{"compound": "GeSn2C3", "space_group": "P3m1", "method": "rev-vdW-DF2", "volume [Å³/atom]": 15.3}
{"compound": "MoRu", "space_group": "P-6m2", "system": "+1.2% (0001) biaxial strain", "method": "PET-OMAD-S (machine-learned potential)", "volume [Å³/atom]": 14.5}
{"compound": "Zr3GeO8", "space_group": "I-42m", "method": "LDA", "volume [Å³/atom]": 10.6, "measured": "volume = 10.91 Å³/atom (diffraction)"}
{"compound": "Cd2SSe", "space_group": "Cm", "system": "ordered, space group Cm, 56% unlike pairs", "method": "Stillinger-Weber (force field)", "volume [Å³/atom]": 26.2}
{"compound": "alpha-Sr2VO4", "space_group": "I4/mmm", "method": "vdW-DF", "remark": "doubtful", "volume [Å³/atom]": 13.8, "measured": "volume = 13.22 Å³/atom (diffraction)"}
{"compound": "MgPb", "space_group": "Pmma", "system": "-1.5% (001) biaxial strain", "method": "MACE-MPA-0 (machine-learned potential)", "volume [Å³/atom]": 26.0}
{"compound": "rocksalt zirconium(III) nitride", "method": "r2SCAN", "volume [Å³/atom]": 12.1, "measured": "volume = 11.99 Å³/atom (diffraction)"}
{"compound": "Pb2ZrTiO6 (lead zirconate titanate 50/50)", "space_group": "R3m", "method": "RPBE", "volume [Å³/atom]": 14.3}
{"compound": "ZrTiO4", "space_group": "Cmmm", "system": "-1.6% biaxial strain in the (100) plane", "method": "PET-OMAD-S (machine-learned potential)", "volume [Å³/atom]": 11.2}
{"compound": "SnBrCl", "space_group": "P4/nmm", "method": "SevenNet-l3i5 (machine-learned potential)", "volume [Å³/atom]": 30.5}
{"compound": "zincblende gallium bismide", "space_group": "F-43m", "system": "at 1 GPa", "method": "PBE", "volume [Å³/atom]": 32.7}
{"compound": "Ga5Al3Se8", "space_group": "P3m1", "method": "PBE+D3(BJ)", "volume [Å³/atom]": 24.5}
{"compound": "V10BGe6", "space_group": "P-31m", "method": "PBE", "volume [Å³/atom]": 13.4}
{"compound": "Sr2SnNbO6", "space_group": "P4/mmm", "method": "SevenNet-l3i5 (machine-learned potential)", "volume [Å³/atom]": 13.9}
{"compound": "W3Mo", "space_group": "R-3m", "system": "+3.6% (11-20) biaxial strain", "method": "r2SCAN", "volume [Å³/atom]": 16.6}
{"compound": "FePtPdNi", "space_group": "Pmmm", "method": "SevenNet-0 (machine-learned potential)", "volume [Å³/atom]": 13.5}
{"compound": "B6N5As", "space_group": "P-62m", "method": "rev-vdW-DF2", "volume [Å³/atom]": 10.3}
{"compound": "Ge3SiO8", "space_group": "P2", "system": "-1% (001) biaxial strain", "method": "r2SCAN", "volume [Å³/atom]": 8.7}
{"compound": "RuCuAl2", "space_group": "P4/mmm", "method": "PBEsol", "volume [Å³/atom]": 13.1}
{"compound": "Co4NiSi10", "space_group": "Immm", "system": "at 4 GPa", "method": "LDA", "volume [Å³/atom]": 12.0}
{"compound": "Si2GeSn", "space_group": "R3m", "system": "-1.5% strain applied along the [11-20] axis", "method": "r2SCAN", "volume [Å³/atom]": 23.9}
{"compound": "Rb3CoF6 (rubidium hexafluorocobaltate(III))", "space_group": "I4/mmm", "method": "PET-OMat-S (machine-learned potential)", "volume [Å³/atom]": 19.4}
{"compound": "BaSrRu2O6", "space_group": "P4/mmm", "system": "-1.5% (001) biaxial strain", "method": "PBE", "volume [Å³/atom]": 12.6}
{"compound": "CdHgSeTe", "space_group": "P3m1", "system": "-2% (0001) biaxial strain", "method": "Stillinger-Weber (force field)", "volume [Å³/atom]": 30.1}